Computed values

1. Nb6PtAu (space group Pm-3), -1.6% biaxial strain in the (001) plane: PBEsol density of states within about 0.2 eV of the Fermi level 1.166 states/eV per atom
2. FeF2 (space group P42/mnm): PBEsol (remark: not the ground state) density of states within about 0.2 eV of the Fermi level 0.525 states/eV per atom, spin polarisation near the Fermi level -100 %, largest spin moment on one atom 3.413 μB [expt.: ordered moment 4 μB (for Fe, 23 K)]
3. ordered W0.5Mo0.5N (space group P3m1, no. 156), +3.6% shear, axes [11-20] and [1-100]: PBE density of states within about 0.2 eV of the Fermi level 0.357 states/eV per atom, energy relative to the unstrained cell 8.834 meV/atom, shear stress 7.593 GPa
4. MoTiSeTe3, nanosheet, using the WMoSeTe3 cell parameters: LDA density of states within about 0.2 eV of the Fermi level 0.757 states/eV per atom
5. HfTi3Si4 (space group Pmm2): PBEsol density of states within about 0.2 eV of the Fermi level 0.536 states/eV per atom
6. Al2NiLi (space group Fm-3m, no. 225): WC density of states within about 0.2 eV of the Fermi level 0.250 states/eV per atom, mean Fermi velocity 9.327 10⁵ m/s
7. Pd (palladium): PBEsol density of states within about 0.2 eV of the Fermi level 2.130 states/eV per atom, mean Fermi velocity 2.939 10⁵ m/s, shear modulus (Hill average) 54.03 GPa, Young's modulus (Hill average) 149.1 GPa, elastic constant C11 248.2 GPa, elastic constant C12 185.3 GPa [expt.: shear modulus 44 GPa (fcc), Young's modulus 117 GPa (99.5% purity), C11 234 GPa, C12 176 GPa (fcc, 298 K)]
8. CSi5 (space group P3m1, no. 156): r²SCAN density of states within about 0.2 eV of the Fermi level 0.068 states/eV per atom
9. CrFeSiGe (space group P21, no. 4), biaxially strained by -0.5% in the (100) plane: PBEsol density of states within about 0.2 eV of the Fermi level 0.880 states/eV per atom, spin polarisation near the Fermi level -10.76 %, largest spin moment on one atom 0.711 μB, energy relative to the unstrained cell 0.835 meV/atom, mean in-plane stress, positive in tension -1.963 GPa
10. Mn2SrAs2 (space group P-3m1, no. 164): LDA (VWN) (remark: not the ground state) density of states within about 0.2 eV of the Fermi level 0.780 states/eV per atom, spin polarisation near the Fermi level 1.11 %, largest spin moment on one atom 2.172 μB [expt.: Mn2SrAs2 (trigonal CaAl2Si2-type, P-3m1): ordered moment 3.6 μB (for Mn, neutron diffraction)]
11. Ta (tantalum) (space group Im-3m, no. 229), +0.8% strain applied along the [110] axis: MS2 density of states within about 0.2 eV of the Fermi level 1.336 states/eV per atom, mean Fermi velocity 5.945 10⁵ m/s
12. Pb2CuIn (space group P4/mmm), on the lattice of Pt2CuIn: PBEsol density of states within about 0.2 eV of the Fermi level 0.300 states/eV per atom, mean Fermi velocity 12.30 10⁵ m/s, shear modulus (Hill average) 55.78 GPa, Young's modulus (Hill average) 159.5 GPa, elastic constant C11 424.7 GPa, elastic constant C12 388.8 GPa
13. CuNaH2O2 (space group C2, no. 5): WC (remark: doubtful) density of states within about 0.2 eV of the Fermi level 0.074 states/eV per atom
14. HgSnSe3 (space group P3m1), +2.4% uniaxial strain along [11-20]: PBEsol+D3(BJ) density of states within about 0.2 eV of the Fermi level 0.506 states/eV per atom
15. Li2InAs (space group P63/mmc), at 2 GPa: PBE density of states within about 0.2 eV of the Fermi level 0.399 states/eV per atom
16. GaTe (space group P63/mmc), on the lattice of GaSe: rSCAN density of states within about 0.2 eV of the Fermi level 0.024 states/eV per atom